Calculations on a vanadium substitutional on Zr in PtZrSi in F-43m, #216 (1 out of 8) with PBE yield a total spin magnetic moment of the cell of 1 μ_B and a maximum local spin moment of 1.178 μ_B.
With r²SCAN, we obtain for Ta substituting for Zr in Cs2ZrI6 in Fm-3m (1 in 4) an energy of substitution of 3.26 eV.
Calculations on GeBi<sub>2</sub>Te<sub>4</sub> in R-3m, #166 with HSE06 yield a calculated bandgap energy of 1.02 eV. When it is measured, the band gap is 0.18 eV.
Calculations on the (11-20) surface plane of GaInPAs in R3m, #160 (film 4.1 angstroms in thickness) with PBE yield a VBM depth below vacuum of 5.35 eV.
Calculations on TiNaSi<sub>2</sub>O<sub>6</sub> in C2/c, #15 with PBE yield a maximum local spin moment of 0.837 μ_B.
With BLYP, we obtain for the (100) surface plane of Mo<sub>4</sub>W in C2/m, #12 (film 6.5 angstroms in thickness) a work function Φ of 3.47 eV.
With HSE06@PBE, we obtain for the (111) surface plane of Cs<sub>2</sub>GeCl<sub>6</sub> in Fm-3m, #225 (film 11.4 angstroms in thickness) an E<sub>vac</sub> − E<sub>CBM</sub> of 3.93 eV.
With PBEsol, we obtain for a 2D form of SnTiS<sub>2</sub>Se<sub>2</sub> in P2/m, #10 (2L) a DOS within ~0.2 eV of E<sub>F</sub> of 0.249 states/eV per atom.
Calculations on the (110) surface plane of c-BP (film 20.9 angstroms in thickness) with HSE06@PBE yield a calculated smallest valence-to-conduction band gap at the same k-point of 2.303 eV. Experiment gives BP (F-43m) a smallest direct gap of 4.25 eV (film, photo- and electroreflectance).
With PBE, we obtain for a N substitutional on O (site 1 of 2) in ZrHfSi<sub>2</sub>O<sub>8</sub> in I-4m2, #119 (12.5% N-doped) (remark: doubtful) a maximum local spin moment of 0.531 μ_B.
Calculations on TiZrSi<sub>2</sub> in P2<sub>1</sub>/m, #11 with PBEsol yield an average volume per atom of 16.0 Å³/atom.
Calculations on Ca2ZnSn in Amm2 with LDA (remark: doubtful: it relaxed to a cell whose proportions differ from the given one's by over 8%) yield a lowest zone-centre optic mode frequency (negative when imaginary) of 89.44 cm-1.